crystal & symmetry & case & method & remark & result & expt. \\
\hline
alpha-chromia & - & under biaxial strain of -0.5% in the (0001) plane & LAK & - & largest spin moment on one atom 2.765 μB & unstrained Cr2O3 (corundum, R-3c): ordered moment = 2.76 μB (for Cr, extrapolated to 0 K) \\
chromium(II) oxide (CrO) & No. 131 & under biaxial strain of +0.8% in the (001) plane & GGA-PBEsol & - & largest spin moment on one atom 3.040 μB; energy relative to the unstrained cell 0.297 meV/atom; mean in-plane stress, positive in tension 0.800 GPa & - \\
cubic BaFeO3 & Pm-3m & - & MS2 & doubtful: the k-mesh, or the interpolation on it, may be too coarse & largest spin moment on one atom 2.959 μB & - \\
FeO$_{3}$Sb & No. 161 & - & PBE+U & - & largest spin moment on one atom 4.181 μB & - \\
gadolinium bismuthide (GdBi) & No. 225 & biaxially strained by +1.6% in the (111) plane, cell otherwise fixed & GGA-PBEsol & - & largest spin moment on one atom 6.777 μB; energy relative to the unstrained cell 5.426 meV/atom; mean in-plane stress, positive in tension 1.869 GPa & - \\
hcp nickel & No. 194 & AFM, alternating (0001) planes & GGA-PBEsol & - & largest spin moment on one atom 0.155 μB & Ni (Fm-3m): ordered moment = 0.6 μB (for Ni, reduced to saturation at 0 K) \\
MnNiP$_{2}$S$_{6}$ & - & atomically thin sheet, uniaxially strained by -2% along a shortest lattice vector & GGA-PBE & - & largest spin moment on one atom 4.282 μB; energy relative to the unstrained cell 2.699 meV/atom; uniaxial stress, positive in tension -1.377 N/m & - \\
Se$_{2}$Te$_{2}$VZr & - & atomically thin sheet & r²SCAN & doubtful & largest spin moment on one atom 1.679 μB & - \\